At the MACE-MPA-0 (machine-learned potential) level, TiMnCo$_{4}$ (F-43m, #216) shows a cell volume per atom of 12.3 Å^3/atom.

In the lab, C34H20F4O2 (P-1) shows a volume of 10.09 Å³/atom (93 K, diffraction). At the PET-MAD-S 1.6+D3(BJ) (machine-learned potential) level, C$_{34}$H$_{20}$F$_{4}$O$_{2}$ (P-1, #2) shows a cell volume per atom of 10.0 Å^3/atom.

At the r²SCAN level, NbRhCoCu (F-43m, #216) shows a cell volume per atom of 13.3 Å^3/atom.

According to PBEsol, AgNiCuAl (Pmmm, #47) has a cell volume per atom of 13.0 Å^3/atom.

At the MACE-MPA-0 (machine-learned potential) level, PbPr2Sc2O7 (I4/mmm) shows a cell volume per atom of 14.4 Å^3/atom.

According to PET-OMat-S (machine-learned potential), Y2AuMg (Fm-3m) (+2% biaxial strain in the (111) plane) has a cell volume per atom of 25.5 Å^3/atom.

According to PBEsol, Ba$_{2}$IrRhBi$_{2}$F$_{2}$ (P-4m2, #115) has a cell volume per atom of 22.9 Å^3/atom.

At the SevenNet-l3i5 (machine-learned potential) level, KAgHgS$_{2}$ (C2/m, #12) shows a cell volume per atom of 28.5 Å^3/atom.

As measured, C14H8O2 (P21/c) has a volume of 9.86 Å³/atom (230 K, diffraction). According to r²SCAN+D3(BJ), C$_{14}$H$_{8}$O$_{2}$ (P2$_{1}$/c, #14) has a cell volume per atom of 9.4 Å^3/atom.

At the GAM level, PtCo$_{2}$Ge$_{2}$ (P4/mbm, #127) shows a cell volume per atom of 12.7 Å^3/atom.

According to PET-OMAD-S (machine-learned potential), SrAg$_{2}$S$_{2}$ (I4/mmm, #139) has a cell volume per atom of 20.5 Å^3/atom.

At the PET-OMat-S (machine-learned potential) level, InGa$_{2}$AlAs$_{4}$ (Pm, #6) (+1.5% uniaxial strain along [100]) shows a cell volume per atom of 25.4 Å^3/atom.

Experimentally, AmO2 (Fm-3m) has a volume of 12.95 Å³/atom (diffraction). At the r²SCAN level, AmO$_{2}$ (Fm-3m, #225) shows a cell volume per atom of 12.9 Å^3/atom.

At the PBEsol level, BaZnBi2 (I4/mmm) shows a cell volume per atom of 30.7 Å^3/atom.

According to r²SCAN, YSc$_{2}$GaN$_{4}$ (Pmmm, #47) has a cell volume per atom of 11.8 Å^3/atom.

At the PBEsol level, Cs2UI6 (P-3m1) shows a cell volume per atom of 44.6 Å^3/atom.

According to PET-MAD-S 1.6 (machine-learned potential), Ag$_{2}$ZnGa$_{2}$S$_{5}$ (Cm, #8) has a cell volume per atom of 21.1 Å^3/atom.

According to HSE06, CsRb$_{2}$MnO$_{4}$ (I-42m, #121) has a cell volume per atom of 21.9 Å^3/atom.

At the HSE06 level, SnAu$_{2}$SbBi$_{2}$ (Cm, #8) (remark: doubtful: it relaxed to a cell whose proportions differ from the given one's by over 8%) shows a cell volume per atom of 27.8 Å^3/atom.

According to PBEsol, ZnTa$_{4}$In$_{5}$ (P4/mmm, #123) has a cell volume per atom of 19.1 Å^3/atom.

At the PBEsol level, ZrTiFe$_{2}$Ir$_{2}$In$_{2}$ (P-4m2, #115) shows a cell volume per atom of 15.2 Å^3/atom.

According to HSE06, Zn4S3Te (R3m) (at 4 GPa) has a cell volume per atom of 21.0 Å^3/atom.

At the TPSS level, Na2Hg2AsP (P-4m2) shows a cell volume per atom of 23.6 Å^3/atom.

In experiments on CaZrO3 (Pm-3m), the volume is 12.99 Å³/atom (diffraction). At the BLYP level, CaZrO$_{3}$ (I4/mcm, #140) shows a cell volume per atom of 13.9 Å^3/atom.

At the PET-OMat-S+D3(BJ) (machine-learned potential) level, ZrPt$_{2}$S$_{2}$Se$_{4}$ (Cm, #8) shows a cell volume per atom of 20.8 Å^3/atom.

At the LDA level, ScTiFe$_{2}$C (P4/mmm, #123) shows a cell volume per atom of 11.7 Å^3/atom.

At the HSE06+D3 level, ordered As$_{2}$Te$_{1.5}$S$_{1.5}$ (Cm, #8) (+1.2% biaxial strain in the (001) plane) shows a cell volume per atom of 25.8 Å^3/atom.

According to r²SCAN, La2OsRhSi4 (Amm2) (-1% uniaxial strain along [100]) has a cell volume per atom of 19.0 Å^3/atom.

At the rev-vdW-DF2 level, Sn$_{3}$SiS$_{4}$Se$_{4}$ (P2/m, #10) (-0.75% biaxial strain in the (100) plane) shows a cell volume per atom of 23.6 Å^3/atom.

According to PET-OMAD-S (machine-learned potential), Sr2GeO2Te2 (C2/m) (at 3 GPa) has a cell volume per atom of 21.2 Å^3/atom.

According to LDA, Pd$_{2}$Zn$_{3}$ (P-3m1, #164) has a cell volume per atom of 15.0 Å^3/atom.

According to PET-MAD-S 1.6+D3(BJ) (machine-learned potential), ordered Cd$_{0.4}$Hg$_{0.6}$Te (R3m, #160) has a cell volume per atom of 34.7 Å^3/atom.